Simulation summary

NbAlPb2O6 (Fm-3m) by MACE-MPA-0 (machine-learned potential) -> longitudinal acoustic velocity (polycrystalline average) 5.611 km s⁻¹, vt (polycrystal) 3.034 km s⁻¹, Debye temperature from elastic wave velocities 433.5 K
CdY2SiO6 (R-3) by GW (G0W0@PBEsol) -> theoretical direct gap Eg,dir 5.622 eV
Co4PdPt (F-43m) by EAM (force field) -> volume 12.3 Å³ per atom
potassium hexafluoroantimonate (KSbF6) (R-3) by SevenNet-0 (machine-learned potential) -> formation enthalpy -2.55 eV/atom
In3AlPAs3 (Pmm2) by hybrid DFT (HSE06) -> theoretical energy gap 1.03 eV
Zn2BeCdS4 (R3m), at the lattice parameters of MgBeZn2S4 by DFT (r2SCAN) -> mean distance to the closest neighbouring atom 2.244 Å, mean distance between the cadmium site and the 4 closest atoms 2.464 Å
W2LaSi2C (P4/mmm) by hybrid DFT (HSE06) -> electronic density of states near the Fermi level (within about 0.4 eV) 0.296 states/eV per atom
MgB2SeS3 (Cm) by hybrid DFT (HSE06) -> volume 18.3 Å³ per atom
ordered Hg0.5Zn0.5Se0.5Te0.5 (Cc) by DFT-PBEsol -> volume 28.0 Å³ per atom
AlZnBaSi2 (I-4m2) by r2SCAN+SOC -> theoretical energy gap 0.00 eV
cadmium titanate (CdTiO3) (R3c), at the lattice parameters of MgTiO3 by DFT-PBEsol (remark: without LO-TO splitting) -> highest optical phonon frequency at Γ 879 cm-1 [measured: unstrained CdTiO3 (R-3): highest zone-centre phonon = 694 cm⁻¹ (powder, Raman spectroscopy)]
CaSr2 (R-3m) by hybrid DFT (HSE06) -> volume 53.0 Å³ per atom
Al2BAs3 (P3m1), uniaxial strain ε = +1% along [0001] by N12 -> E_strained − E_unstrained 1.036 meV per atom, uniaxial stress (+ tensile, − compressive) 1.795 GPa
CrTiCoSi (F-43m) by PBEsol+SOC -> electronic density of states near the Fermi level (within about 0.2 eV) 1.076 states/eV per atom, maximum atom-resolved spin moment 0.772 Bohr magnetons, largest absolute orbital contribution to an atom's magnetic moment 0.026 Bohr magnetons
MoZr2N (Immm) by optB88-vdW -> electronic density of states near the Fermi level (within about 0.2 eV) 0.735 states/eV per atom, average band velocity magnitude at EF 3.086 10⁵ m/s
Pt2TiMgSr (I-4m2) by r2SCAN+SOC -> formation enthalpy -0.81 eV/atom
Ga5InSb6 (P3m1), ε_biax = -1% in the (10-10) plane by PET-OMat-S (machine-learned potential) -> E_strained − E_unstrained 1.685 meV per atom, average in-plane normal stress (+ tensile, − compressive) -0.881 GPa
SnCeO4 (P4/mmm), ε_biax = -4.5% in the (001) plane by rev-vdW-DF2 -> volume 12.0 Å³ per atom
ordered LiGaS1.5Se0.5 (C2) by DFT-PBEsol -> vt (polycrystal) 2.480 km s⁻¹, Debye temperature from elastic wave velocities 301.4 K
TaAu5 (C2/m), at 12 GPa by DFT (LDA) -> volume 15.9 Å³ per atom
Pd5Ru (P-62m) by rSCAN -> electronic density of states near the Fermi level (within about 0.2 eV) 1.864 states/eV per atom
B19 RhMo (Pmma), sheared by +4.5% between the [100] and [001] axes by DFT-PBEsol (remark: without LO-TO splitting) -> highest optical phonon frequency at Γ 239 cm-1
strontium peroxide (SrO2) (Pa-3) by DFT (r2SCAN) -> volume 15.9 Å³ per atom [measured: SrO2 (I4/mmm): volume = 13.76 Å³/atom (diffraction)]
ScBiS3 (P21/m), at the lattice parameters of BiInS3 by PBE0 -> theoretical direct gap Eg,dir 2.933 eV
Rh2B3 (P63/mmc) by PET-OMat-S (machine-learned potential) (remark: without LO-TO splitting) -> highest optical phonon frequency at Γ 631 cm-1
SnMo3Ti3Ge (R3) by DFT-PBEsol -> lowest optical-branch frequency at the BZ center (negative for an imaginary mode) 104.7 cm-1
LaTi2InC (P4/mmm), on the lattice of LaTi2AlC by hybrid DFT (HSE06) -> theoretical energy gap 0.00 eV
BaSrAg4Ge2Si2 (Amm2) by MS1 -> electronic density of states near the Fermi level (within about 0.4 eV) 0.336 states/eV per atom
Sc2O (P-3m1) by RPA@r2SCAN -> formation enthalpy -2.05 eV/atom
ZnAlZr (I4mm) by PET-MAD-S 1.6 (machine-learned potential) (remark: without LO-TO splitting) -> highest optical phonon frequency at Γ 272 cm-1
BaSrZnSeO6 (F-43m) by DFT-PBEsol -> Debye temperature from elastic wave velocities 474.0 K
Be2C3 (Pnnm) by DFT (r2SCAN) -> volume 8.2 Å³ per atom